DFT results

According to r2SCAN+D3(BJ)-ATM, C5H6N2S5 (P-1, no. 2) has a heat of formation of -0.04 eV/atom.
At the vdW-DF3-opt1 level, ordered Cd0.25Zn0.75Te (I-42m, no. 121) shows a heat of formation of -0.42 eV/atom.
According to r2SCAN, Lu2S3 (Fddd, no. 70) has a median energy of optical transitions of 6.349 eV.
According to r2SCAN, MnB2GeO6 (R-3, no. 148) (NM calculation) has a total energy relative to the ferromagnetically initialized calculation of 3201 meV per Mn atom.
At the PET-OMat-S (machine-learned potential) level, CrOsCo4Al2 (R-3m) shows a B0 of 212 GPa.
At the PBEsol+D3(BJ) level, BaGa2Se4 (Cccm, no. 66) (under biaxial strain of +0.75% in the (010) plane) shows a calculated band gap Eg of 1.86 eV.
At the r2SCAN level, Pd8Li (I4/mmm, no. 139) shows a B0 of 162 GPa.
According to r2SCAN+D3(BJ), CBr2Se4 (Pna21) (+1.5% uniaxial strain along [010], other dimensions held) (remark: doubtful: it relaxed to a cell whose proportions differ from the given one's by over 8%) has a mh* (harmonic average over directions) of 2.808 m₀, a total energy per atom referenced to zero strain of 0.293 meV/atom and a uniaxial stress (+ tensile, − compressive) of 0.225 GPa.
According to TASK, ilmenite-type ZnSnO3 has an average electron effective mass of 0.26 m₀.
According to PBEsol, La2Fe17 (R-3m, no. 166) (under biaxial strain of -2% in the (0001) plane) (remark: doubtful: the average over energy may be far from the value at the Fermi level itself, and can even change the other way) has an average DOS within approximately ±0.4 eV of the Fermi level of 1.404 states/eV per atom.
At the PET-OMat-S (machine-learned potential) level, B2 AuY shows an atomic volume of 23.4 Å³/atom. Experimentally, it has a volume of 22.54 Å³/atom (diffraction).
According to GAM, K2CuAgHf2S6 (Amm2, no. 38) has a median energy of optical transitions of 5.025 eV.
According to HISS+SOC, AsTe (Fm-3m, no. 225) (+1% strain applied along the [001] axis) has an average DOS within approximately ±0.2 eV of the Fermi level of 0.449 states/eV per atom, an average band velocity magnitude at EF of 16.30 10⁵ m/s, a total energy per atom referenced to zero strain of 1.067 meV/atom and a uniaxial stress (+ tensile, − compressive) of 1.509 GPa.
According to r2SCAN, a sheet of BiOI (+1.5% biaxial strain in its plane) has an EA of 4.95 eV.
At the PBEsol level, Cs2LiVI6 (P-3m1, no. 164) (under uniaxial strain of +3% in the [0001] direction, other dimensions fixed) shows an average DOS within approximately ±0.2 eV of the Fermi level of 0.679 states/eV per atom, a spin polarisation of the electronic states near the Fermi level of 100 %, a largest single-site spin moment (m_max) of 1.871 Bohr magnetons, a total energy per atom referenced to zero strain of 2.311 meV/atom and a uniaxial stress (+ tensile, − compressive) of 0.605 GPa.
According to PBEsol, CsCrSe2 (R-3m, no. 166) has a C33 of 91.41 GPa, a C44 of 29.79 GPa, a largest single-site spin moment (m_max) of 3.007 Bohr magnetons, a MCA energy (positive for easy-axis anisotropy) of 0.011 meV/atom, a K_MCA (> 0 for an easy axis) of 0.071 MJ/m³ and a mL (most magnetic element) of 0.000 Bohr magnetons.
At the PBEsol level, Pb2HgSeTe2 (I4/mmm) shows an average DOS within approximately ±0.2 eV of the Fermi level of 0.218 states/eV per atom.
At the M06-SX level, Pb3CdSSe3 (Imm2, no. 44) (-1% strain applied along the [100] axis) shows a calculated band gap Eg of 1.37 eV.
According to PBEsol, GaAl4N2As3 (I-4m2, no. 119) (in the unit cell of InAl4N2As3) has a B0 of 84 GPa.
According to LDA, CoPt6In (P4/mmm) (remark: not the ground state) has an average DOS within approximately ±0.2 eV of the Fermi level of 1.239 states/eV per atom, a spin polarisation of the electronic states near the Fermi level of -28.97 % and a largest single-site spin moment (m_max) of 1.895 Bohr magnetons.
According to r2SCAN, Mn3SO8 (P2, no. 3) (remark: not the ground state) has a heat of formation of -1.61 eV/atom.
According to SevenNet-0 (machine-learned potential), MnIrCoAl (P4_222, no. 93) has an arithmetic mean of the Voigt and Reuss shear moduli of 55.93 GPa, a Young's modulus (Voigt–Reuss–Hill average) of 153.5 GPa, a highest Γ-point phonon frequency of the simulation cell of 351.4 cm^-1, a relative energy E_rel (reference: F-43m ordering) of 71.03 meV/atom, a Poisson's ratio from the Hill-averaged bulk and shear moduli of 0.373 and a vL (polycrystal) of 5.088 km/s.
According to r2SCAN, MgGeTeO6 (P312, no. 149) has an arithmetic mean of the Voigt and Reuss shear moduli of 81.03 GPa, a Young's modulus (Voigt–Reuss–Hill average) of 203.9 GPa, a C11 of 336.9 GPa, a C12 of 134.9 GPa and a C13 of 60.57 GPa.
At the WC level, In8P2As4BiSb (I-42m, no. 121) shows a calculated band gap Eg of 0.00 eV.
At the HSE06+D3 level, PdO2F2 (P-1) (at 2 GPa) shows a calculated Eg (direct) of 2.363 eV.
At the B3PW91 level, MgHfN2 (P3m1) shows an atomic volume of 12.4 Å³/atom.
At the PBEsol level, FeCoNi4Zn2C2 (I4/mmm, no. 139) shows a heat of formation of -0.09 eV/atom.
At the GW (G0W0@LDA) level, LiSr2AgO4 (P4/mmm) shows a calculated band gap Eg of 2.39 eV.
At the r2SCAN level, ordered Hf0.25Zr0.75Se3 (Cm, no. 8) shows an average electron effective mass of 0.46 m₀.
At the TASK level, HfSe2 (Pnma) shows a calculated Eg (direct) of 0.859 eV. Measurements on HfSe2 (1T, P-3m1) find a smallest direct gap of 2.02 eV (reflectivity).
At the PET-OMat-S (machine-learned potential) level, CoNi2PdGe4 (Pm, no. 6) (remark: without LO-TO splitting) shows a highest phonon wavenumber at q = 0 (without LO–TO splitting) of 280 cm^-1.
According to PET-MAD-S 1.6 (machine-learned potential), IrAgS4 (P2/m, no. 10) has a heat of formation of -0.27 eV/atom.